| Formula | Symmetry | System | experiment | Functional | Remark | Result |
|---|---|---|---|---|---|---|
| MoTe$_{8}$TiW$_{2}$ | P$\bar{6}$m2, no. 187 | neutral point defect $\mathrm{Te_{i}}$, 36-atom simulation cell, with respect to the elemental phases | - | r2SCAN+rVV10 | doubtful: the cells may differ in a second way, such as a distortion that only some of them made, so their differences needn't come from the stated change | energy of formation 1.76 eV |
| SbY$_{2}$ | - | (001)-cut slab, thickness ≈ 8 Å, Lu substituted for the outermost Y | - | HSE12s | - | calculated E$_{g}$ 0.00 eV |
| CdO | Fm$\bar{3}$m, no. 225 | point defect $\mathrm{Lu_{Cd}}$, 12.5% Lu-doped | - | rMS-RPBEl | - | DOS within ~0.4 eV of E$_{F}$ 0.076 states/eV per atom |
| As$_{3}$V$_{5}$ | C2/c, no. 15 | point defect $\mathrm{Ge_{As}}$ (next to 2 As and 8 V), 1/12 substitution | - | LDA | doubtful: it includes the strain energy of another functional's geometry | energy of substitution -0.18 eV |
| Mn$_{2}$Pd$_{3}$ | I4/mmm, no. 139 | - | - | MACE-MPA-0 (machine-learned potential) | not the ground state | bulk modulus 145 GPa |
| Cr$_{3}$N$_{2}$ | - | (0001)-cut slab, thickness ≈ 7 Å, O substituted for the outermost N | - | PBEsol | - | DOS within ~0.2 eV of E$_{F}$ 1.013 states/eV per atom |
| Cd$_{3}$STe$_{3}$Zn | Amm2, no. 38 | neutral point defect $\mathrm{Zn_{Cd}}$ (next to 1 S and 3 Te), 32 atoms/cell | - | HSE06 | - | calculated largest spacing between adjacent energy levels near the Fermi level 0.844 eV; calculated occupied-unoccupied gap 0.844 eV |
| Cd$_{2}$CuInSe$_{4}$ | Cm, no. 8 | (010) face, 10.5 Å thick film | - | r2SCAN+D3(BJ) | - | E$_{surf}$ 0.48 J/m² |
| LaScP | I4/mmm | (100) surface, 4.2 Å film | - | r2SCAN+SOC | - | DOS within ~0.2 eV of E$_{F}$ 1.419 states/eV per atom |
| PtRu | P4/mmm, no. 123 | (110) face, 11.4 Å thick film | - | r2SCAN+rVV10 | - | work function φ 5.40 eV |
| MgNa$_{2}$Se$_{4}$Sn | I$\bar{4}$, no. 82 | (100) face, 17.2 Å thick film | - | HSE06 | - | calculated lowest direct band-gap energy E$_{dir}$ 2.627 eV |
| O$_{2}$S$_{2}$SnSr$_{2}$ | C2/m, no. 12 | point defect $\mathrm{Br_{S}}$, 1/8 substitution | - | r2SCAN+D3(BJ) | - | energy of substitution 0.97 eV |
| Br$_{3}$ClGeRb$_{2}$ | Immm, no. 71 | (100) face, 10.3 Å thick film | - | r²SCAN | - | ionization potential 4.83 eV |
| Ag2Cu3Al8 | Cmmm | - | - | PBEsol | - | atomic volume 16.0 Å³/atom |
| GeS$_{3}$Sn | P2$_{1}$/c, no. 14 | nanosheet, 2L | bulk GeS3Sn (P21/c): band gap 2.23 eV | r2SCAN+rVV10 | - | calculated E$_{g}$ 1.88 eV |
| Al$_{3}$Ni$_{2}$Ru | P$\bar{3}$m1, no. 164 | - | - | r²SCAN | - | lattice parameter along the a axis 4.105 angstrom; lattice parameter c 5.053 angstrom |